{"formula": "rhombohedral CuCrS2", "sg": "R-3m", "case": "uniaxial [0001] strain of -3%", "observed": "unstrained CuCrS2 (rhombohedral, R-3m): a = 3.482, c = 18.686 Å", "xc": "DFT-PBEsol", "lattice constant a [Å]": 3.521, "lattice constant c [Å]": 19.68, "density [g/cm³]": 4.236, "mean distance to the nearest neighbour [Å]": 2.153, "shortest distance from S to its first shell of neighbours [Å]": 2.085, "longest distance from S to its first shell of neighbours [Å]": 2.358}
{"formula": "orthorhombic ordered Ba0.5Sr0.5TiO3", "sg": "Pmm2", "case": "uniaxial [001] strain of +0.8%", "xc": "DFT-r2SCAN", "lattice constant a [Å]": 3.933, "lattice constant b [Å]": 5.618, "lattice constant c [Å]": 5.671, "density [g/cm³]": 5.522, "mean distance to the nearest neighbour [Å]": 2.073, "shortest distance from O to its first shell of neighbours [Å]": 1.882}
{"formula": "4H-Ag", "case": "uniaxial [1-100] strain of +0.75%", "observed": "unstrained Ag (P63/mmc): a = 2.886, c = 10 Å (diffraction); unstrained Ag (cubic, Fm-3m): density 10.49 g/cm³", "xc": "DFT-PBEsol", "lattice constant a [Å]": 2.886, "lattice constant c [Å]": 9.318, "density [g/cm³]": 10.72, "mean distance to the nearest neighbour [Å]": 2.859, "shortest distance from Ag to its first shell of neighbours [Å]": 2.859, "longest distance from Ag to its first shell of neighbours [Å]": 2.886}
{"formula": "Ni2Ge", "sg": "Pnma", "xc": "DFT-PBE", "lattice constant a [Å]": 5.148, "lattice constant b [Å]": 3.838, "lattice constant c [Å]": 7.286, "density [g/cm³]": 8.767, "mean distance to the nearest neighbour [Å]": 2.393, "shortest distance from Ni to its first shell of neighbours [Å]": 2.376}
{"formula": "rhombohedral Mg4Zn3O7", "sg": "R-3m", "case": "uniaxial [0001] strain of +2.25%", "xc": "DFT-PBEsol", "lattice constant a [Å]": 2.988, "lattice constant c [Å]": 52.32, "density [g/cm³]": 4.991, "mean distance to the nearest neighbour [Å]": 2.118, "shortest distance from O to its first shell of neighbours [Å]": 2.107, "longest distance from O to its first shell of neighbours [Å]": 2.151}
{"formula": "trigonal Ba2TiNbS6", "sg": "P-3m1", "xc": "DFT-PBEsol", "lattice constant a [Å]": 6.742, "lattice constant c [Å]": 5.686, "density [g/cm³]": 4.510, "mean distance to the nearest neighbour [Å]": 2.621}
{"formula": "YAlO3", "sg": "I4/mcm", "observed": "YAlO3 (Pnma): density 5.37 g/cm³ (298 K, Ce-activated)", "xc": "DFT-PBE", "lattice constant a [Å]": 5.249, "lattice constant c [Å]": 7.475, "density [g/cm³]": 5.286, "mean distance to the nearest neighbour [Å]": 1.979}
{"formula": "orthorhombic Mn2ZnS3", "sg": "Immm", "xc": "DFT-PBEsol", "remark": "not the ground state", "lattice constant a [Å]": 3.500, "lattice constant b [Å]": 4.977, "lattice constant c [Å]": 10.68, "density [g/cm³]": 4.848, "mean distance to the nearest neighbour [Å]": 2.486, "shortest distance from S to its first shell of neighbours [Å]": 2.484}
{"formula": "tetragonal TaTe4", "sg": "P4/mcc", "observed": "a = 6.515, c = 6.811 Å (X-ray diffraction)", "xc": "DFT-PBE", "lattice constant a [Å]": 6.644, "lattice constant c [Å]": 6.928, "density [g/cm³]": 7.509, "mean distance to the nearest neighbour [Å]": 2.900}
{"formula": "HfNb3O8", "sg": "Immm", "xc": "DFT-PBE", "lattice constant a [Å]": 6.121, "lattice constant b [Å]": 6.864, "lattice constant c [Å]": 6.963, "density [g/cm³]": 6.643, "mean distance to the nearest neighbour [Å]": 2.051, "shortest distance from O to its first shell of neighbours [Å]": 2.022}
{"formula": "orthorhombic SrLaNiO4", "sg": "Cmcm", "xc": "DFT-PBE", "lattice constant a [Å]": 5.461, "lattice constant b [Å]": 12.31, "lattice constant c [Å]": 5.480, "density [g/cm³]": 6.296, "mean distance to the nearest neighbour [Å]": 2.099}
{"formula": "cubic IrCoAl2", "sg": "Fm-3m", "case": "uniaxial [111] strain of -1%", "xc": "DFT-PBEsol", "lattice constant a [Å]": 5.838, "density [g/cm³]": 10.19, "mean distance to the nearest neighbour [Å]": 2.504, "shortest distance from Al to its first shell of neighbours [Å]": 2.501, "longest distance from Al to its first shell of neighbours [Å]": 2.537, "mean transverse strain [%]": 0.240}
{"formula": "monoclinic PtCu5", "sg": "C2/m", "case": "uniaxial [001] strain of +1%", "xc": "DFT-r2SCAN", "lattice constant a [Å]": 10.65, "lattice constant b [Å]": 2.699, "lattice constant c [Å]": 5.283, "density [g/cm³]": 11.58, "mean distance to the nearest neighbour [Å]": 2.517, "shortest distance from Pt to its first shell of neighbours [Å]": 2.597}
{"formula": "orthorhombic ordered Hf0.25Zr0.5Ti0.25N", "sg": "Pmm2", "case": "uniaxial [100] strain of -1.5%", "xc": "DFT-PBE", "lattice constant a [Å]": 3.138, "lattice constant b [Å]": 4.524, "lattice constant c [Å]": 6.414, "density [g/cm³]": 8.477, "mean distance to the nearest neighbour [Å]": 2.212, "shortest distance from Ti to its first shell of neighbours [Å]": 2.177}
{"formula": "orthorhombic ZnGeN2", "sg": "Pna21", "observed": "a = 5.467, b = 6.446, c = 5.191 Å (powder XRD, on the paper's own axes)", "xc": "DFT-PBEsol", "lattice constant a [Å]": 5.447, "lattice constant b [Å]": 6.412, "lattice constant c [Å]": 5.189, "density [g/cm³]": 6.085, "mean distance to the nearest neighbour [Å]": 1.899}
{"formula": "trigonal Na3Mn2VO8", "sg": "P-3m1", "xc": "PBE+U", "lattice constant a [Å]": 5.504, "lattice constant c [Å]": 6.831}